Computed values

Crystal, Space group, Case, Theory, Remark, Result, observed
Sn3Ge2C, "I-4m2, #119", -2% uniaxial strain along [001], OFR2, -, average DOS within approximately ±0.2 eV of the Fermi level 0.130 states/eV per atom, -
wurtzite boron monophosphide, -, "-3.6% uniaxial strain along [0001], other dimensions held", MACE-MPA-0 (machine-learned potential), -, "energy relative to the unstrained structure 17.59 meV/atom; σ (uniaxial, tension positive) -13.54 GPa", -
TiRhPtAu, "Pmmm, #47", -, MS-B86bl, -, V/N 15.0 Å3/atom, -
SnSTe, P63mc, -1% uniaxial strain along [1-100], HSE06+D3(BJ), -, "average DOS within approximately ±0.2 eV of the Fermi level 0.105 states/eV per atom; energy relative to the unstrained structure 0.545 meV/atom; σ (uniaxial, tension positive) -0.681 GPa", -
In3AlP4, "Pm, #6", -, HSE06, -, calculated direct band gap 1.944 eV, "In3AlP4 (alloy, P63mc): band gap 2.05 eV (nanostructure, 300 K, cathodoluminescence)"
Cs2K2BeAs2, "R-3m, #166", -, PBEsol, -, harmonic mean of the directional hole effective masses 1.398 mₑ; VRH shear modulus G 5.07 GPa; modulus of elasticity (Hill average) 13.70 GPa; elastic constant C11 25.40 GPa; elastic constant C12 10.16 GPa, -
NbRuCu, "P6_3/mmc, #194", -, PBEsol, -, average DOS within approximately ±0.2 eV of the Fermi level 0.700 states/eV per atom; VRH shear modulus G 69.32 GPa; modulus of elasticity (Hill average) 189.6 GPa; elastic constant C11 360.4 GPa; elastic constant C12 251.1 GPa; elastic constant C13 109.6 GPa, -
YCuSn, P63mc, on the lattice of ZrCuSn, PBEsol, without LO-TO splitting, highest Γ-point phonon frequency 239 1/cm, -
KCoO2, "P4/nmm, #129", -, B3LYP, not the ground state, softest optical mode frequency at q = 0 (negative if unstable) 104.0 1/cm, -
Ca2Rh3Co2B4, Fmmm, -, HSE06, -, formation energy from the elements -0.50 eV atom⁻¹, -
Cu3Sn, "P6_3/mmc, #194", +2% biaxial strain in the (0001) plane, r2SCAN, -, V/N 14.4 Å3/atom, "unstrained Cu3Sn (Cmcm): volume 14.27 Å³/atom (293 K, diffraction)"
RhPdCuAl, "F-43m, #216", at 3 GPa, HSE06, -, V/N 13.0 Å3/atom, -
Ag2PbO2, C2/c, -, r2SCAN, -, lattice parameter a 8.669 Å; b-axis lattice constant 8.907 Å; c 6.085 Å; crystallographic density Dx 8.548 g/cm^3; mean nearest-neighbour distance 2.124 Å; conventional unit cell angle β 131.2 °, "b = 8.704 Å (crystal structure refinement, on the paper's own axes)"
AsSeCl, "P3m1, #156", at 3 GPa, LDA, -, softest optical mode frequency at q = 0 (negative if unstable) 132.1 1/cm, -
β-hafnium molybdate, "C2/c, #15", +3% uniaxial strain along [100], r2SCAN+SOC, -, "energy relative to the unstrained structure 3.536 meV/atom; σ (uniaxial, tension positive) 3.011 GPa", -
AgAl2Te3I, "Cm, #8", -, r2SCAN, -, d_avg (Te site to first-shell neighbours) 2.685 Å, -
SrCa2Zn, "P4mm, #99", -, r2SCAN, -, ab-plane ρ × λ 17.99 10⁻¹⁶ Ω m²; ρλ along the c-axis 15.32 10⁻¹⁶ Ω m², -
Ir2In3, "P-3m1, #164", -, LDA, -, softest optical mode frequency at q = 0 (negative if unstable) 97.17 1/cm, -
Zn2SSe, "P3m1, #156", -, BEEF-vdW, -, V/N 22.3 Å3/atom, -
HfNbV4, "F-43m, #216", -, LDA, -, calculated energy gap 0.00 eV, -
WPt2Ni, I-4m2, -, PET-OMat-S (machine-learned potential), -, softest optical mode frequency at q = 0 (negative if unstable) 121.5 1/cm, -
Ag6TeO6 (silver orthotellurate), "R-3, #148", -, r2SCAN, -, softest optical mode frequency at q = 0 (negative if unstable) 50.50 1/cm, -
Cd2HgSTe2, Imm2, -, HISS, -, calculated direct band gap 1.252 eV; harmonic mean of the directional hole effective masses 0.234 mₑ, -
NaTlZnS2, C2/m, -, LDA, -, V/N 22.3 Å3/atom, -